Computed values

| Formula | Symmetry | Case | Method | Remark | Result | experiment |
|---|---|---|---|---|---|---|
| BaIrSb2 | Cmcm, orthorhombic | - | r2SCAN+rVV10 | - | atomic volume 27.0 Å^3/atom | - |
| 1T-HfTe2 | - | - | r2SCAN+D4 | - | K0 24 GPa | - |
| MgCdZn2Se4 | I-4 | - | r²SCAN | - | density 4.84 g/cm3; decomposition energy (negative if stable) 10 meV/atom; E_coh 2.95 eV per atom | - |
| (NH4)2Cd(NH3)2(C2O4)Cl2 | P-1 | - | r2SCAN+rVV10 | - | shear modulus 11 GPa; E 28 GPa | - |
| BO | R-3m | - | HSE06 | - | calculated Eg 5.02 eV | - |
| ZnZr(PO4)2 | I-4m2, tetragonal | - | r²SCAN | - | decomposition energy (negative if stable) 14 meV/atom | - |
| NpZr2C2N | P4/nmm, tetragonal | - | PBEsol | the magnetic order is undecided | maximum magnetic moment on an individual atom 2.19 μB; saturation magnetization 0.00 T; absolute value of the spin polarization at EF 0.00 %; energy gain of the FM state over the most stable alternative spin configuration -2 meV per magnetic atom | - |
| Th5AgIn2 | I4/mcm, tetragonal | (112) surface | r²SCAN | - | E_surf 1.04 J/m^2 | - |
| Cu9Al | Pbcm, orthorhombic | - | PBEsol | - | density 8.51 g/cm3; decomposition energy (negative if stable) 66 meV/atom; DOS at EF 0.30 per eV per atom | - |
| TlCu4Au3O12 | Im-3, cubic | - | r²SCAN | - | shear modulus 87 GPa; E 227 GPa | - |
| CaPdCu4 | F-43m, cubic | (311) surface | r²SCAN | - | E_surf 1.32 J/m^2 | - |
| K2W2O7 | Cmc21, orthorhombic | - | r²SCAN | - | formation enthalpy -2.39 eV per atom | - |
| Sc12Co6Sb | Im-3, cubic | elements: metals | r²SCAN | another defect is cheaper | formation energy of the most stable exchange antisite pair 2.63 eV | - |
| Co2AsP3 | P21 | - | r²SCAN | - | magnetic moment per atom 0.00 Bohr magnetons per atom | - |
| V3Si2O8 | Cmce, orthorhombic | - | HSE06 (on a learned potential's structures, which DFT didn't relax again where its forces were small, with any size correction from that potential's own relaxations, and in HSE06's lattice) | - | HSE06 diffusion barrier for interstitial copper along the most favourable path 1.30 eV | - |
| SmAgTe2 | P3m1, trigonal | - | r2SCAN+rVV10 | - | atomic volume 32.2 Å^3/atom | - |
| Ba2As7Br | P21/m, monoclinic | - | DD-r2SCANH with spin-orbit coupling | - | calculated Eg 1.67 eV | - |
| Na2NbSi4O11 | I4/m, tetragonal | (001) surface | r²SCAN | may be polar | E_surf 1.16 J/m^2 | - |
| Nb5Tl2Te2 | P4/mmm, tetragonal | - | PBEsol, with faces that a learned potential relaxed and DFT didn't | - | energy of formation of a 5 nm nanocrystal based on surface slabs optimised with an ML potential instead of DFT -0.003 eV per atom | - |
| BeTiN2 | P3m1, trigonal | - | r2SCANh | - | formation enthalpy -1.46 eV per atom | - |
| Sc2Th2O7 | Fd-3m, cubic | - | HSE06 | - | calculated Eg 4.79 eV | - |
| BaBr2 | P-3m1, trigonal | - | r2SCAN+rVV10 | - | atomic volume 41.1 Å^3/atom | BaBr2 (Pnma): volume 33.90 Å³/atom (diffraction) |
| MgZnO2 | I41/amd, tetragonal | (105) surface | r²SCAN | - | E_surf 1.24 J/m^2 | - |
| LiYb6Cu22 | Fm-3m, cubic | - | r²SCAN | - | atomic volume 15.2 Å^3/atom | - |